Compound; Space group; System; Method; Remark; Result; observed
Al11LiNa10O22; Cm, monoclinic; -; derived from HSE06, and from the study of self-trapping (r2SCAN, with the carrier's self-interaction removed), with any spin-orbit correction; -; calculated Eg (incl. any SOC shift) − STH level depth 2.54 eV; -
K2MgSiS4; Fddd; -; r2SCAN+rVV10; -; "shear elastic modulus 10 GPa; modulus of elasticity in tension 27 GPa"; -
barium aluminum niobate; P63mc, hexagonal; (11-20) surface; r2SCAN meta-GGA; -; specific surface energy 0.93 J/m^2; -
Au5Ca; P6/mmm, hexagonal; -; r2SCAN meta-GGA; -; bulk modulus K 112 GPa; -
Sn3Ti4CaO12; P-1, triclinic; -; DFT (PBEsol); -; atomic volume 14.0 A^3/atom; -
Pd2Rh4Co; R-3m, rhombohedral; -; DFT (PBEsol); the magnetic order is undecided; "largest atomic magnetic moment 1.69 Bohr magnetons; μ0M 0.18 T; absolute spin polarisation at the Fermi level 2 %; energy by which FM order is favored over the best competing order 1 meV per magnetic atom"; -
LaRbCs2F6; P21/c, monoclinic; -; r2SCAN meta-GGA; -; enthalpy of formation -3.52 eV per atom; -
Ga3Ta2Zr3C; P63/mcm, hexagonal; -; r2SCAN meta-GGA; -; enthalpy of formation -0.66 eV per atom; -
Mg7Fe2O9; Fm-3m; ion: O, by: vacancy, directions: 1; r2SCAN+U (on a learned potential's structures, which DFT didn't relax again where its forces were small, with any size correction from that potential's own relaxations); here with no correction for the supercell's size; activation energy for oxygen migration by the vacancy mechanism along the most favourable path 3.87 eV; -
Co7Ge2; P-3m1, trigonal; (11-20) surface; r2SCAN meta-GGA; -; specific surface energy 1.76 J/m^2; -
Cu11NiGe4; P21/m, monoclinic; (001) surface; r2SCAN meta-GGA; -; ΔE_ads of undissociated H2 at the r²SCAN level -0.36 eV; -
Sn2SbTe; P4/nmm, tetragonal; -; r2SCAN+rVV10; -; atomic volume 29.8 A^3/atom; -
Gd2RbH2S2; R-3m, rhombohedral; -; r2SCAN meta-GGA; -; "shear elastic modulus 33 GPa; modulus of elasticity in tension 81 GPa"; -
HfNiO4; P2/c, monoclinic; -; HSE06 hybrid DFT; -; calculated direct band gap 1.94 eV; -
CsHf4O7N; Cm; -; r2SCAN meta-GGA; -; atomic volume 14.7 A^3/atom; -
Bi14Ni14Y16CsTe4; Pm, monoclinic; -; r2SCAN+rVV10; -; atomic volume 25.4 A^3/atom; -
CsSnTe2; P4/nmm; (201) surface; r2SCAN+rVV10; -; specific surface energy 0.08 J/m^2; -
VLi3Se4; I-42m, tetragonal; (001) surface; r2SCAN meta-GGA; -; specific surface energy 0.15 J/m^2; -
Ag2BaSiSe4; P3121, trigonal; -; HSE06 hybrid DFT; -; calculated VBM–CBM gap 2.16 eV; Ag2BaSiSe4 (tetragonal, I-42m): band gap 1.83 eV
BiTl3Se3; R3m, rhombohedral; -; r2SCAN meta-GGA; -; magnetization M 0.00 μB per atom; -
AlBiB2O6; C2/c, monoclinic; -; r2SCAN meta-GGA; -; magnetization M 0.00 μB per atom; -
Zr7GdO15F; P1, triclinic; -; PBE0; the magnetic order is undecided; magnetization M 0.29 μB per atom; -
TeSe5; C2; -; r2SCAN+rVV10; -; enthalpy of formation -0.01 eV per atom; -
HfGe2F8; P-1, triclinic; -; r2SCAN+rVV10; -; enthalpy of formation -3.01 eV per atom; -
SnGa2MgN4; I-42m, tetragonal; interstitial Na atom; a hydrogen-like model (on r2SCAN's band mass); a hydrogen-like estimate; "defect donor level below the conduction band edge 0.02 eV; min(ET − EV, EC − ET) for the deepest defect level 0.02 eV"; -
LaNiSn3; Cmmm; -; r2SCAN meta-GGA; -; atomic volume 24.4 A^3/atom; -
SrNa2TeI2; P4/nmm, tetragonal; (001) surface; r2SCAN+rVV10; -; "semi-local DFT electron affinity (EA) 2.38 eV; semilocal IP 4.81 eV"; -
NiCuTe; P4/nmm, tetragonal; (001) surface; the study of adsorption in HSE06 (starting from r2SCAN's structures); -; "HSE06 adsorption energy of H 0.81 eV; ΔE_ads(CO) at the HSE06 level -0.65 eV; HSE06 adsorption energy difference E_ads(H) − E_ads(CO) 1.45 eV"; -
Pt3SrO6; C2/m, monoclinic; -; r2SCAN meta-GGA; -; enthalpy of formation -0.98 eV per atom; -
SrSi2S5; R-3c, rhombohedral; -; r2SCAN meta-GGA; -; "shear elastic modulus 19 GPa; modulus of elasticity in tension 48 GPa"; -
bismuth tungstate; C2/m, monoclinic; -; r2SCAN meta-GGA; -; enthalpy of formation -1.82 eV per atom; Bi2WO6 (Pca21): formation enthalpy -1.659 eV/atom (oxide-melt solution calorimetry)
NiBaC2; P4/mmm, tetragonal; -; r2SCAN+rVV10; -; "crystallographic density Dx 4.37 g/cm3; signed distance to the hull of all other phases (positive above) 67 meV per atom; crystal binding energy relative to isolated atoms 5.73 eV per atom; Fermi-level density of states 0.13 per eV per atom"; -